First-principles data

Calculations on Mn2Rh3Au3 in P-4m2 with PBEsol yield a density of 14.26 g/cm³, a mean distance to the nearest neighbour of 2.715 Å, a lattice constant a of 3.886 Å, a lattice constant c of 7.784 Å and a mean distance from the Rh site to its 12 nearest neighbours of 2.740 Å.
Calculations on PdAg2Sn in Fm-3m with LDA+SOC yield a density of states within about 0.2 eV of the Fermi level of 0.368 states/eV per atom and a mean Fermi velocity of 8.672 10⁵ m/s.
With PET-OMat-S (machine-learned potential), we obtain for LaSc2RuO6 in R3 a volume of 13 Å³/atom.
Experimentally, SrHfO3 (Pnma) has a formation enthalpy of -1784 kJ/mol (298 K, Kubaschewski's thermochemical tables). With PBEsol, we obtain for cubic perovskite strontium hafnium oxide an energy of formation of -3.4 eV/atom.